When TaNbN (space group P4/nmm) is calculated with MACE-MPA-0 (machine-learned potential), the volume is 13.2 Å³/atom. We ran DFT-r2SCAN on IrSbTe (space group Pca21) (remark: doubtful) and found that its hole mass (harmonic mean over directions) is 0.292 m_e. When Cd2OTe (space group P3m1) (external pressure of 1 GPa) is calculated with DFT-PBEsol, the lowest optical phonon at the zone centre (negative if imaginary) is 19.62 cm⁻¹. We ran DFT-r2SCAN on Ca4Pt (space group Pm-3m) and found that its density of states within about 0.2 eV of the Fermi level is 0.634 states/eV per atom. When V6GeSn (space group Pm-3) is calculated with PET-OMat-S (machine-learned potential), the lowest optical phonon at the zone centre (negative if imaginary) is 102.2 cm⁻¹. When ZrVS4 (space group P2/m) is calculated with rVV10, the density of states within about 0.2 eV of the Fermi level is 0.551 states/eV per atom, the spin polarisation near the Fermi level is 93.77 %, the shear modulus (Hill average) is 26.18 GPa, the Young's modulus (Hill average) is 64.92 GPa, the largest spin moment on one atom is 1.028 μB and the Poisson's ratio (Hill average) is 0.240. We ran vdW-DF2 on GaAlB2P4 (space group Amm2) (-2% biaxial strain in the (001) plane) (remark: without LO-TO splitting) and found that its highest zone-center phonon frequency is 647 cm-1. When Ru2CoAl4 (space group R-3m) (-2% uniaxial strain along [11-20]) is calculated with PET-OMat-S (machine-learned potential), the lowest optical phonon at the zone centre (negative if imaginary) is 97.44 cm⁻¹. We ran DFT (LDA) on AlSnTe3 (space group P-31m) (-2% biaxial strain in the (0001) plane) and found that its volume is 29.7 Å³/atom. We ran DFT-HSE06 on Li2MgI4 (space group C2/m) and found that its theoretical smallest direct gap is 4.253 eV. When Ti3S2Te4 (space group P3m1) is calculated with rVV10 (remark: without LO-TO splitting), the highest zone-center phonon frequency is 314 cm-1. When TiAu5 (space group Cmmm) (at 15 GPa) is calculated with CHGNet 0.3.0 (machine-learned potential), the lowest optical phonon at the zone centre (negative if imaginary) is 61.10 cm⁻¹. We ran DFT-r2SCAN on KSr2O6I (space group R-3) ((11-20) biaxial strain, ε = +1.5%) (remark: doubtful: the cells may differ in a second way, such as a distortion that only some of them made, so their differences needn't come from the stated change) and found that its volume is 15.6 Å³/atom. When Fe5S4 (space group I4/m) is calculated with DFT-r2SCAN, the theoretical band gap is 0.00 eV. We ran LAK on Ag2AuIn (space group F-43m) and found that its density of states within about 0.2 eV of the Fermi level is 0.254 states/eV per atom. When Nb2VAu2 (space group I4/mmm) is calculated with DFT-PBEsol, the phonon-limited resistivity at 300 K is 36.8 μΩ cm. We ran DFT-r2SCAN on Zr4Mo (space group C2/m) (fixed Ta4Mo cell) and found that its theoretical band gap is 0.00 eV. We ran rVV10 on WVTe4 (space group R3m) (on the lattice of WMoTe4) and found that its net magnetic moment is 0.16 μB/atom. We ran DFT-PBEsol on TiIrZn2 (space group F-43m) and found that its volume is 14.1 Å³/atom. When In3AlNSb3 (space group Amm2) (+4.5% shear strain between [010] and [001]) is calculated with PET-OMAD-S (machine-learned potential), the energy relative to the unstrained cell is 3.834 meV/atom and the shear stress is 1.060 GPa. As measured, CoSb (P63/mmc) has a volume of 16.79 Å³/atom (diffraction). When NiAs-type CoSb (space group P63/mmc) is calculated with PET-OMAD-S (machine-learned potential), the volume is 16.3 Å³/atom. We ran MS0 on CsKIn2Cl6 (space group R3) and found that its formation energy is -1.53 eV/atom. We ran DFT-r2SCAN on Ca2AgAl7 (space group P-4m2) and found that its phonon-limited resistivity at 300 K is 14.5 μΩ cm. When L12 TaRh3 (under +2.25% shear between [110] and [001]) is calculated with PET-OMat-S (machine-learned potential), the lowest optical phonon at the zone centre (negative if imaginary) is 116.4 cm⁻¹. When Hf2S3Se (space group C2/m) is calculated with HSE06+D3(BJ), the theoretical band gap is 1.23 eV. When Pt3Ge (space group I4/mcm) is calculated with vdW-DF-cx, the density of states within about 0.4 eV of the Fermi level is 0.392 states/eV per atom. We ran PET-OMat-S (machine-learned potential) on Fe3PtCo2 (space group Cmmm) (remark: without LO-TO splitting) and found that its highest zone-center phonon frequency is 260 cm-1. We ran DFT-HSE06 on BaRuAs (space group P4/nmm) and found that its formation energy is -0.82 eV/atom. When MgIn2P2 (space group R-3m) is calculated with DFT-PBEsol, the lowest optical phonon at the zone centre (negative if imaginary) is 63.10 cm⁻¹. We ran HSE06+BSE on CsNO3 (space group Pmmn) ((100) biaxial strain, ε = -1%) and found that its binding energy of the lowest direct exciton is 4.080 eV. We ran PET-OMat-S+D3(BJ) (machine-learned potential) on GeSi4C5 (space group R3m) and found that its lowest optical phonon at the zone centre (negative if imaginary) is 130.9 cm⁻¹, its mean lattice thermal conductivity at 300 K is 217.4 W/(m K), its lattice thermal conductivity across the c axis at 300 K is 264.4 W/(m K), its lattice thermal conductivity along the c axis at 300 K is 123.3 W/(m K) and its mean lattice thermal conductivity at 300 K with a single isotope of each element is 283.1 W/(m K). We ran DFT-r2SCAN on TaNiCuZn (space group F-43m) and found that its electron-phonon coupling constant λ is 0.299 and its electrons' mean free path at 300 K is 5.999 nm.